- monoclinic TaOBr2I (C2/m): SevenNet-l3i5+D3(BJ) (machine-learned potential) volume 27.3 Å^3/atom
- tetragonal strontium selenate (I41/amd): r2SCAN (remark: without LO-TO splitting) highest Γ-point phonon frequency 885 cm⁻¹
- tetragonal ordered Sn0.3Si0.7 (I-4m2): vdW-DF-cx (remark: doubtful: it includes the strain energy of another functional's geometry) formation energy 0.13 eV/atom
- tetragonal YZrSb (P4/nmm): PBEsol minimum optical phonon frequency ω_min at the Γ point (imaginary modes negative) 88.45 cm⁻¹, phonon-limited in-plane resistivity ρ_ab at 300 K 31.41 μΩ-cm, c-axis resistivity due to electron-phonon scattering at 300 K 103.6 μΩ-cm, electron-phonon coupling strength λ 0.393, 300 K electron mean free path 3.967 nm
- trigonal FeCo2Ir6 (P-31m): PBEsol+DMFT (remark: not the ground state) largest persistent d-electron local moment in the paramagnet 2.013 μ_B, largest instantaneous d-shell moment m_inst 2.502 μ_B
- tetragonal SmOsGe3 (I4mm), keeping the LaOsGe3 lattice: HSE06 theoretical energy gap 0.00 eV
- cubic ordered InSb0.25P0.75 (Pm-3m): GFN1-xTB (tight binding) volume 21.0 Å^3/atom
- rhombohedral cobalt aluminide (R-3m): PET-OMAD-S (machine-learned potential) Voigt–Reuss–Hill shear modulus 114.3 GPa, Hill-averaged Young's modulus 283.0 GPa, single-crystal elastic constant C11 287.0 GPa, single-crystal elastic constant C12 126.5 GPa, single-crystal elastic constant C44 144.9 GPa, Poisson's ratio ν_H in the Hill approximation 0.238; vs measured: CoAl (B2, Pm-3m): Young's modulus = 300 GPa (250 K)
- HgZnTe2 (P-4m2): PBEsol (remark: without LO-TO splitting) highest Γ-point phonon frequency 175 cm⁻¹
- hexagonal NiGaO3 (P63/mmc), +1% biaxial strain in (11-20), no Poisson relaxation: PBEsol magnetic moment per atom 0.20 μB/atom
- monoclinic KNaIn2I4 (P2/m): PET-OMAD-S (machine-learned potential) formation energy -0.98 eV/atom
- tetragonal CdPbGe2P4 (I-4): HSEsol (remark: doubtful: the cell and its end members may not have kept one structure) ΔH_mix relative to CdGeP2 (I-42d) and PbGeP2 (I-42d) 83.55 meV/atom
- triclinic In2AlGaSe6 (P1): HSE06 volume 28.0 Å^3/atom
- trigonal dititanium nitride (P-3m1): HSE12s theoretical energy gap 0.00 eV
- orthorhombic ordered Zr0.25Ti0.75 (Cmcm): r2SCAN+SOC D(E) averaged from about 0.2 eV below to about 0.2 eV above E_F 1.029 states/eV per atom
- magnesia: BEEF-vdW volume 9.7 Å^3/atom; vs measured: volume = 9.34 Å³/atom (296 K, diffraction)
- CuPN2 (I-42d), -2.4% biaxial strain in the (110) plane, other dimensions held: HSE06 theoretical smallest direct gap 3.605 eV
- triclinic nitrogen (P-1), pressure: 2 GPa: rVV10 (remark: doubtful: the cell isn't fully relaxed) minimum optical phonon frequency ω_min at the Γ point (imaginary modes negative) 95.80 cm⁻¹
- ilmenite-type MgGeO3 (R-3): rigid-ion Morse (force field) (remark: without LO-TO splitting) highest Γ-point phonon frequency 864 cm⁻¹; vs measured: highest zone-centre phonon = 722 cm⁻¹ (powder, Raman and infrared spectroscopy)
- tetragonal MnHg3Se4 (P-42m): MACE-MPA-0 (machine-learned potential) Voigt–Reuss–Hill shear modulus 11.98 GPa, Hill-averaged Young's modulus 32.71 GPa, Poisson's ratio ν_H in the Hill approximation 0.365, longitudinal wave speed c_L in a polycrystal 2.879 km s⁻¹, polycrystalline transverse sound velocity 1.327 km s⁻¹, Debye temperature (elastic) 143.8 K
- tetragonal CaSnN2 (P4/nmm): r2SCAN minimum optical phonon frequency ω_min at the Γ point (imaginary modes negative) 63.32 cm⁻¹, mean clamped-ion dielectric constant 6.057, directionally averaged long-wavelength refractive index 2.461
- copper, +1.8% [001]/[110] shear strain: vdW-DF2 D(E) averaged from about 0.2 eV below to about 0.2 eV above E_F 0.295 states/eV per atom, average band velocity magnitude at E_F 11.59 10⁵ m/s, directionally averaged bare plasma frequency 9.037 eV, orientationally averaged ρλ figure of merit 7.071 10⁻¹⁶ Ω m², E(ε) − E(0) 0.986 meV/atom, shearing stress 1.301 GPa; vs measured: unstrained Cu (Fm-3m): plasma energy = 8.8 eV (Drude fit to optical data)
- orthorhombic AlInGa2O4F4 (Amm2): LDA (remark: doubtful) directionally averaged hole effective mass (harmonic mean) 3.254 m₀
- tetragonal MgGa2GeN4 (I-42m): TM electron band mass 0.19 m₀
- Pd (Fm-3m), -0.8% biaxial strain in the (110) plane: AM05 volume 14.4 Å^3/atom; vs measured: unstrained Pd (Fm-3m): volume = 14.71 Å³/atom (diffraction)
- CaZnSi (P63/mmc): PBEsol+U volume 20.4 Å^3/atom
- GaVO4 (Cmcm): PBEsol formation energy -2.18 eV/atom
- orthorhombic copper germanate: HLE17 (remark: not the ground state) magnetic moment per atom 0.20 μB/atom
- tetragonal ScMo5 (P4/mmm): PBEsol (remark: without LO-TO splitting) highest Γ-point phonon frequency 261 cm⁻¹
- orthorhombic CuAgO (Cmcm): r2SCAN+D4 volume 13.4 Å^3/atom
- tetragonal Li2InGaTe4 (I-4), pressure: 8 GPa: r2SCAN+SOC volume 26.3 Å^3/atom
- tetragonal SrMgIn3 (I-4m2): BEEF-vdW D(E) averaged from about 0.2 eV below to about 0.2 eV above E_F 0.283 states/eV per atom